First-principles data

| Formula | Space group | Case | Functional | Remark | Ionisation energy [eV] | lab value |
|---|---|---|---|---|---|---|
| Cd₅S₂SeTe₂ (11-20) | R3m, no. 160 | 8.7 Å film | LAK | - | 5.81 | - |
| FeC₂N₂S₂ | C2/m, no. 12 | 2D form, 2 layers | r²SCAN+rVV10 | - | 5.02 | - |
| germanium (Ge) | - | (0 0 1) facet, 8.5 Å film, hydrogen-capped | optB88-vdW | - | 4.97 | - |
| Pb₂SSe (11-20) | R3m, no. 160 | 8.4 Å film | HSE06@PBE | - | 4.94 | - |
| CdAs (0 0 1) | Pbca, no. 61 | 12.3 Å film | LDA | - | 4.68 | - |
| WS2 | - | neutral S vacancy in a sheet, 36-atom cell | HSE06@PBE | - | 5.89 | - |
| Mg₂PCl (11-20) | P3m1, no. 156 | 7.9 Å film | PBE | - | 4.99 | - |
| 4H-gallium selenide | - | 2D form, 3 layers | HSE06@PBE | - | 5.70 | GaSe (P-6m2): ionisation energy 5.4 eV (ultraviolet photoemission in ultrahigh vacuum) |
| lead bromide (PbBr₂) | - | 2D form | HSE06@PBE | - | 7.56 | - |
| aluminum antimonide (AlSb) | - | (1 1 0) facet, 19.5 Å film | LDA | - | 5.02 | ionisation energy 5.22 eV (single crystal, (110) face, 2e+17 carriers per cm³, 300 K, p-type, photoemission threshold) |
| hexagonal diamond Sn | P63/mmc | (10-10) surface, 4.0 Å film, hydrogen-capped | PBE+D3 | - | 4.82 | - |
| WMo₃S₄Se₄ | R3m, no. 160 | 2D form, 1 layer | vdW-DF | doubtful | 5.33 | - |
| titanium orthosilicate (TiSiO₄) | Cmmm, no. 65 | (1 0 0) facet, 15.6 Å film | PBE | - | 7.47 | - |
| La2O2Se | P-3m1 | (11-20) surface, 4.0 Å film | HSE06@PBE | - | 5.08 | - |
| Zn4S3Se | P3m1 | (11-20) surface, 3.8 Å film | HSE06@PBE | - | 6.98 | - |
| Mo2SeTe3 | Pmn21 | sheet, 2 layers | rev-vdW-DF2 | doubtful | 4.78 | - |